[DD-r2SCANH] calcium tetraborate (CaB4O7) [Cmcm, orthorhombic]: theoretical E_gap = 10.43 eV
[SevenNet-0 (machine-learned potential)] Mg6TiO8 [Fm-3m, cubic]: lowest zone-center optical phonon frequency (negative if imaginary) = 159.2 1/cm
[r²SCAN] Mn3Pt5 [P2/m, monoclinic], -1% biaxial strain parallel to (001): density of states within about 0.4 eV of the Fermi energy = 0.512 states/eV per atom, largest local magnetic moment (spin contribution) = 3.943 Bohr magnetons
[BEEF-vdW] NbSn4S6Se4 [P3m1, trigonal]: ΔEf = -0.47 eV/atom
[HISS] YMnFeGe2 [I-4m2], +1.5% biaxial strain in the (001) plane, other dimensions held: theoretical E_gap = 0.00 eV
[r2SCAN0] ZrSe2 [Pca21]: theoretical minimum vertical band gap = 2.411 eV; vs experimental value: ZrSe2 (P-3m1): smallest direct gap 1.61 eV
[PBEsol] NaLiZnTe2 [P3m1], +3% biaxial strain in the (0001) plane, other dimensions held: harmonic average of the effective mass of holes over crystal directions = 0.335 m0, strain-induced change in total energy = 9.846 meV/atom, direction-averaged in-plane stress σip (positive for tension) = 2.072 GPa
[r²SCAN] NiCo3Si8 [Cmmm]: maximum first-shell bond length around cobalt = 2.308 angstrom
[HSE06] ordered MnSe0.2Te0.8 [I-4m2, tetragonal] (remark: not the ground state): magnetic moment = 2.50 Bohr magnetons per atom
[r²SCAN] K4CuAgSbBi [Cm]: smallest first-neighbour distance of silver = 2.691 angstrom, maximum first-shell bond length around silver = 3.291 angstrom
[PBEsol] InAl5N5Sb [Cm, monoclinic]: V/N = 14.3 Å^3/atom
[MACE-MPA-0 (machine-learned potential)] Zn2SbTi3O8 [R-3m, rhombohedral], -1% biaxial strain parallel to (10-10): V/N = 11.9 Å^3/atom
[r²SCAN] MgAu2CoC [P4/mmm, tetragonal]: ΔEf = 0.32 eV/atom
[BLYP] MoRu3 [Pmm2, orthorhombic], under uniaxial strain of +2% in the [010] direction, other dimensions fixed: density of states within about 0.2 eV of the Fermi energy = 0.961 states/eV per atom, average Fermi velocity = 4.526 10⁵ m/s
[r²SCAN] NiCu2Sn4 [C2/m, monoclinic]: compression modulus = 90 GPa
[r2SCAN+rVV10] mercurous fluoride (HgF) [I4/mmm, tetragonal]: harmonic average of the effective mass of holes over crystal directions = 3.338 m0
[optB88-vdW] MoRu3Si2 [P4/mmm, tetragonal]: ΔEf = -0.34 eV/atom
[LAK] PdNiInSn [P4mm, tetragonal], constrained to the PdNiInBi lattice: density of states within about 0.2 eV of the Fermi energy = 0.396 states/eV per atom, average Fermi velocity = 6.592 10⁵ m/s
[optB88-vdW] niobium diselenide (NbSe2) [P63/mmc, hexagonal], -3% biaxial strain parallel to (0001): density of states within about 0.4 eV of the Fermi energy = 0.596 states/eV per atom
[PBEsol] Cd2Zn3SSe4 [R3m, rhombohedral]: theoretical E_gap = 0.75 eV
[r2SCANh] Hg3GeO4 [P1, triclinic], +1.5% biaxial strain parallel to (100): theoretical minimum vertical band gap = 3.256 eV
[r²SCAN] indium monosulfide (InS) [Pnnm, orthorhombic], under uniaxial strain of +1.5% in the [001] direction, other dimensions fixed: harmonic average of the effective mass of holes over crystal directions = 0.595 m0, strain-induced change in total energy = 1.220 meV/atom, tension-positive uniaxial stress = 1.110 GPa
[MACE-MPA-0 (machine-learned potential)] Fe3Co2PdNi6 [Pmm2, orthorhombic]: Hill shear modulus = 93.05 GPa, Hill-averaged Young's modulus = 240.8 GPa, Poisson's ratio νH in the Hill approximation = 0.294, longitudinal sound velocity vl (polycrystalline) = 6.008 km s⁻¹, vt (polycrystal) = 3.247 km s⁻¹, θD from the mean sound velocity = 475.7 K
[r²SCAN] MgZn4Se4Te [Imm2, orthorhombic], -2.4% biaxial strain parallel to (001): cell parameter a = 4.013 angstrom, lattice constant b = 4.014 angstrom, c-axis lattice parameter = 29.82 angstrom, volumetric mass density = 5.042 g/cc, average nearest-neighbor distance = 2.479 angstrom, smallest first-neighbour distance of zinc = 2.454 angstrom